cubic Li₃NbS₄ [P4̄3m], (001) in-plane biaxial strain of +0.75% by PBEsol -> mean atomic volume 27.5 Å3/atom
In2Ga6Se5S3 [P3m1], -2.25% biaxial strain in the (0001) plane, other dimensions held by PET-OMat-S+D3(BJ) (machine-learned potential) -> strain-induced change in total energy 9.281 meV/atom, mean in-plane stress σ∥ (positive = tensile) -2.832 GPa
A-type lutetium(III) oxide by SCAN -> computed direct band gap 4.422 eV [experiment: Lu2O3 (cubic, Ia-3): band gap = 5.8 eV]
monoclinic TiIr₃O₈ [C2/m] by PBE -> electronic density of states near the Fermi level (within about 0.4 eV) 0.425 states/eV per atom
orthorhombic RuCo₂Cu [Imm2], uniaxially strained by -4.5% along [010], zero transverse strain by PBEsol -> electronic density of states near the Fermi level (within about 0.2 eV) 1.268 states/eV per atom, mean Fermi speed 2.121 10⁵ m/s, spin polarisation near the Fermi level -5.21 %, largest local magnetic moment (spin contribution) 1.079 Bohr magnetons, uniaxial tensile stress (negative in compression) -20.71 GPa
tetragonal zirconium oxide by PBE -> mean clamped-ion dielectric constant 5.519 [experiment: electronic permittivity = 4.9 (tetragonal, orientation average)]
AgLiMn2O4 [Pmm2], on the lattice of NaLiMn2O4 by PBE (remark: doubtful) -> electronic density of states near the Fermi level (within about 0.2 eV) 0.097 states/eV per atom, spin polarisation near the Fermi level 89.09 %
zincblende aluminum arsenide [F4̄3m], (110) in-plane biaxial strain of -3% by PET-OMAD-S (machine-learned potential) -> mean atomic volume 22.0 Å3/atom [experiment: unstrained AlAs (F-43m): volume = 22.67 Å³/atom (diffraction)]
hexagonal gallium(III) nitride by PBE0@PBE -> computed band gap 4.07 eV [experiment: band gap = 3.3 eV (0 K, direct)]
trigonal Cd₆S₄SeTe [P3m1] by PBEsol -> density ρ 5.256 g/cm³, mean distance to the closest neighbouring atom 2.548 angstrom, unit-cell edge length a 4.212 angstrom, c lattice constant 20.75 angstrom, average distance from the Cd site to its 4 nearest neighbors 2.588 angstrom
tetragonal RhCuAl₄ [I422], uniaxially strained by +3.6% along [001], zero transverse strain by PET-OMAD-S (machine-learned potential) -> strain-induced change in total energy 9.422 meV/atom, uniaxial tensile stress (negative in compression) 5.198 GPa
triclinic SnGeS₃Se [P1], (001) in-plane biaxial strain of +1.5% by optB86b-vdW (remark: doubtful) -> harmonic mean of the directional hole effective masses 0.616 mₑ
orthorhombic Sc₂InN₃ [Immm], applied [100]–[010] shear of +6.75% by PET-OMAD-S (machine-learned potential) -> strain-induced change in total energy 22.29 meV/atom, shear stress σs 9.192 GPa
orthorhombic Al₃As₂Sb [Imm2], ε_[100] = +1.6%, uniaxial by PBEsol -> unit-cell edge length a 4.200 angstrom, lattice parameter b 12.39 angstrom, c lattice constant 5.787 angstrom, density ρ 3.889 g/cm³, mean distance to the closest neighbouring atom 2.494 angstrom, min. Sb–1NN distance 2.637 angstrom
trigonal SrAl₂Si₂ [P3̄m1], (0001) in-plane biaxial strain of -1.5% by PBE -> (0001) out-of-plane strain 0.821 %
trigonal CuZnS₂ [P3m1] by PET-MAD-S 1.6 (machine-learned potential) -> G_Hill 25.34 GPa, Young's modulus (Voigt–Reuss–Hill average) 68.60 GPa, second-order elastic constant C11 109.8 GPa, second-order elastic constant C12 62.73 GPa, second-order elastic constant C13 53.94 GPa, second-order elastic constant C33 144.2 GPa
sinoite (disilicon dinitride oxide), ε_[100] = +2%, uniaxial by BLYP+D3 -> harmonic mean of the directional hole effective masses 1.892 mₑ
Ca2TiSnO6 [Pmm2] by PBE -> ΔHf -2.58 eV atom⁻¹
tetragonal Pb₂InSbO₆ [P4/mmm] by PBEsol -> harmonic mean of the directional hole effective masses 0.638 mₑ
monoclinic stannic oxide (SnO₂) [C2/c] by PBEsol -> average distance from the Sn site to its 4 nearest neighbors 1.997 angstrom
rhombohedral NaLiSb₂F₁₂ [R3̄m], (101̄0) in-plane biaxial strain of +0.8% by PBE -> unit-cell edge length a 5.728 angstrom, c lattice constant 29.20 angstrom, density ρ 2.987 g/cm³, mean distance to the closest neighbouring atom 1.951 angstrom, min. Na–1NN distance 2.302 angstrom, d_max from Na to its first coordination shell 2.309 angstrom
tetragonal NiSiH₆ [P4/mmm] by rev-vdW-DF2 -> density ρ 2.279 g/cm³, mean distance to the closest neighbouring atom 1.608 angstrom, unit-cell edge length a 3.253 angstrom, c lattice constant 6.393 angstrom, average distance from the H site to its first coordination shell 1.618 angstrom
orthorhombic AuSn₂Sb₂ [C222], ε_[100] = -0.75%, uniaxial by PBEsol -> electronic density of states near the Fermi level (within about 0.2 eV) 0.495 states/eV per atom, strain-induced change in total energy 0.229 meV/atom, uniaxial tensile stress (negative in compression) -0.404 GPa
hexagonal LaPt₅ [P6/mmm] by PBE+SOC (remark: doubtful) -> electronic density of states near the Fermi level (within about 0.2 eV) 0.717 states/eV per atom
hexagonal Hf₅CuSn₃ [P6₃/mcm], ε_[0001] = -1.2%, uniaxial by PBEsol -> mean atomic volume 19.7 Å3/atom
ScPb2TaO6 [P4/mmm] by PBE -> unit-cell edge length a 4.084 angstrom, c lattice constant 8.264 angstrom, density ρ 8.869 g/cm³, mean distance to the closest neighbouring atom 2.160 angstrom
orthorhombic Co₂TiAg [Pmm2] by PBEsol -> net magnetization 0.30 μ_B/atom
monoclinic Zr₆C₅N [C2/m] by PET-OMat-S (machine-learned potential) -> mean atomic volume 12.9 Å3/atom
monoclinic ordered Ga₀.₂₅Al₀.₇₅Sb [Cc] by PBEsol+D3(BJ) -> computed direct band gap 0.721 eV
Zr3NbMo2N6 [Cm], -0.5% biaxial strain in the (010) plane by r2SCAN -> unit-cell edge length a 15.47 angstrom, lattice parameter b 3.115 angstrom, c lattice constant 5.684 angstrom, density ρ 7.791 g/cm³, mean distance to the closest neighbouring atom 2.195 angstrom, min. Mo–1NN distance 2.199 angstrom
rhombohedral LiSbSe₂ [R3̄m] by PBE+D3 -> second-order elastic constant C13 24.06 GPa, second-order elastic constant C33 65.30 GPa, second-order elastic constant C44 25.02 GPa, polycrystalline Poisson's ratio ν (Hill average) 0.237, polycrystalline longitudinal elastic wave velocity vl 3.936 km s⁻¹, isotropic aggregate VS 2.309 km s⁻¹
B1 silver(I) chloride, (111) in-plane biaxial strain of +2.4% by PBE -> effective mass of electrons 0.27 mₑ [experiment: unstrained AgCl (Fm-3m): electron mass = 0.43 m_e]